First-principles data

compound & space group & case & functional & remark & result & measured \\
\hline
tetragonal Pb2HfNbO6 & P4/mmm, tetragonal & - & PBEsol & - & a-axis lattice constant 4.071 Å; c lattice constant 8.158 Å; volumetric mass density 9.601 g/cm^3; ⟨d_NN⟩ 2.194 Å; shortest Nb nearest-neighbour distance 2.007 Å; d_max from Nb to its first coordination shell 2.036 Å & - \\
TiVO4 & P21/c & - & LDA & doubtful & DOS near E_F (about ±0.4 eV) 0.458 states/eV per atom; electron spin polarization in an energy window around E_F 58.39 % & - \\
AlB2-type titanium diboride & - & - & PBEsol & - & c33 474.5 GPa; c44 275.7 GPa; Hill-averaged Poisson ratio 0.119; longitudinal sound speed in the polycrystalline material 11.68 km s⁻¹; transverse acoustic velocity v_T in polycrystalline form 7.681 km s⁻¹; Debye temperature from elastic wave velocities 1233 K & C33 440 GPa (single crystal), C44 250 GPa (single crystal), Poisson's ratio 0.11 (ceramic, hot pressed), longitudinal speed of sound 10930 m/s (ceramic, about 1% porous, ultrasonic), transverse speed of sound 7000 m/s, or 7 km/s (ceramic), Debye temperature 820 K (calorimetric, low temperature, acoustic modes only convention, low-temperature heat capacity) \\
β-HgS & F-43m & - & PBEsol & without LO-TO splitting & maximum zone-center phonon frequency (no LO-TO splitting) 171 cm⁻¹ & HgS (F-43m): highest zone-centre phonon 177 cm⁻¹ (film, optical spectra) \\
CsCl-type caesium bromide & Pm-3m, cubic & - & GW (G0W0 from PBE) & - & computed direct band gap 6.915 eV & band gap 7.3 eV (CsCl type, mostly low-temperature values) \\
rhombohedral ordered Sn0.125Si0.875 & R3, rhombohedral & - & CHGNet 0.3.0 (machine-learned potential) & - & softest optical mode frequency at q = 0 (negative if unstable) 90.48 cm⁻¹ & - \\
trigonal ordered In0.5Ga0.5N & P3m1, trigonal & -3% biaxial strain in the (11-20) plane & AM05 & - & harmonic mean of the directional hole effective masses 0.185 m0; strain energy 20.41 meV atom⁻¹; average in-plane stress (σ_xx + σ_yy)/2 (tensile > 0) -7.925 GPa & - \\
Si3C & P-4m2 & +3.6% biaxial strain in the (001) plane & GFN1-xTB (tight binding) & without LO-TO splitting & maximum zone-center phonon frequency (no LO-TO splitting) 511 cm⁻¹ & - \\
Heusler MnCo2Si & Fm-3m, cubic & at 2.5 GPa & WC & - & magnetic moment 1.25 μB/atom & MnCo2Si (Fm-3m) at ambient pressure: saturation moment per atom 1.27 μB \\
hexagonal CsRb2Fe2F9 & P63/mmc, hexagonal & - & PBE+U & - & formation energy -2.88 eV/atom & - \\
rhombohedral Ge2Si3C3Sn2 & R3m, rhombohedral & - & r2SCAN+rVV10 & doubtful & DOS near E_F (about ±0.2 eV) 0.137 states/eV per atom & - \\
monoclinic RuNiGe2 & P21/m, monoclinic & - & PBEsol & - & a-axis lattice constant 5.660 Å; b 3.103 Å; c lattice constant 6.314 Å; volumetric mass density 9.134 g/cm^3; ⟨d_NN⟩ 2.393 Å; angle β between the conventional lattice vectors a and c 90.40 ° & - \\
24R-ZnS & R3m & -1.5% biaxial strain in the (11-20) plane & PBE & - & c lattice constant 74.39 Å; volumetric mass density 4.080 g/cm^3; ⟨d_NN⟩ 2.339 Å; shortest S nearest-neighbour distance 2.338 Å; d_max from S to its first coordination shell 2.351 Å; (11-20) out-of-plane strain 1.232 % & unstrained ZnS (21R, R3m): a = 3.82, c = 65.52 Å (hexagonal axes); unstrained ZnS (hexagonal, P63mc): density 4.087 g/cm³ (298 K) \\
hexagonal WVO4 & P-6m2, hexagonal & - & vdW-DF-C09 & - & computed VBM–CBM gap 0.00 eV & - \\
trigonal TiGeSi2O8 & P3m1, trigonal & - & rSCAN & doubtful & electron effective mass 4.96 m0 & - \\
CdMnTe2 & P4/mmm & - & LDA & not the ground state & total-energy difference E − E_R3m 10.83 meV atom⁻¹; Hill-averaged Poisson ratio 0.301; longitudinal sound speed in the polycrystalline material 3.744 km s⁻¹; transverse acoustic velocity v_T in polycrystalline form 1.998 km s⁻¹; Debye temperature from elastic wave velocities 227.9 K & - \\